At the r²SCAN+rVV10 level, FeBSe3 (No. 12) shows a theoretical energy band gap of 0.38 eV.
According to DFT-r2SCAN, manganese vanadium oxide (Mn2VO5) (No. 15) has a theoretical energy band gap of 0.33 eV.
At the DFT-HSE06 level, Cs40Na10CrAg9Bi20 (No. 2) shows a theoretical energy band gap of 0.80 eV.
According to r²SCAN+rVV10, cadmium molybdenum telluride (CdMoTe2) (No. 8) has a theoretical energy band gap of 0.00 eV.
According to DFT-r2SCAN, SiB24C (No. 118) has a theoretical energy band gap of 1.50 eV.
At the DFT-HSE06 level, strontium osmium oxide (SrOs2O6) (No. 162) shows a theoretical energy band gap of 2.36 eV.
According to DFT-HSE06, copper zinc gallium telluride (CuZn2GaTe4) (No. 121) has a theoretical energy band gap of 1.77 eV.
According to DFT-r2SCAN, WNiBe intermetallic (No. 62) has a theoretical energy band gap of 0.00 eV.
According to DFT-HSE06, barium zirconium nitride (BaZrN2) (No. 122) has a theoretical energy band gap of 3.14 eV. In experiments on BaZrN2 (P4/nmm), the band gap is 1.97 eV (polycrystal, optical absorption edge).
At the DFT-HSE06 level, rhodium sesquisulfide (No. 148) shows a theoretical energy band gap of 0.74 eV. Experimentally, Rh2S3 (orthorhombic, Pbcn) has a band gap of 0.8 eV (thermal gap).
According to DFT-r2SCAN, MoCu3 intermetallic (No. 57) has a theoretical energy band gap of 0.00 eV.
At the DFT-r2SCAN level, LiBe2BO4 (Pmn21) shows a theoretical energy band gap of 8.56 eV.
According to r²SCAN+rVV10, In2AlAsP2 (No. 186) has a theoretical energy band gap of 1.48 eV.
At the DFT-r2SCAN level, V2Mn3 (C2/m) shows a theoretical energy band gap of 0.00 eV.
At the DD-r²SCANH with spin-orbit coupling level, palladium(II) disulfate (No. 63) shows a theoretical energy band gap of 4.59 eV.
According to DFT-HSE06, CoSb2O4 (No. 135) has a theoretical energy band gap of 2.78 eV.
According to DFT-r2SCAN, yttrium molybdenum nitride (Y3MoN5) (No. 12) has a theoretical energy band gap of 0.89 eV.
According to r²SCAN+rVV10, Cr2IrSe5 (Pm) has a theoretical energy band gap of 0.00 eV.
At the DFT-HSE06 level, H6B8O15 (No. 39) shows a theoretical energy band gap of 9.62 eV.
At the r²SCAN+rVV10 level, ReBr2Cl2 (No. 43) shows a theoretical energy band gap of 1.19 eV.
According to r²SCAN+rVV10, silver platinum selenide (AgPtSe2) (No. 2) has a theoretical energy band gap of 0.00 eV.
At the DFT-r2SCAN level, Mg3W5Ag2 intermetallic (No. 51) shows a theoretical energy band gap of 0.00 eV.
According to r²SCAN+rVV10, LaSbS4 (No. 2) (nonmagnetic calculation) has a theoretical energy band gap of 0.00 eV.
At the r²SCAN+rVV10 level, SrMgPF (No. 129) shows a theoretical energy band gap of 2.14 eV.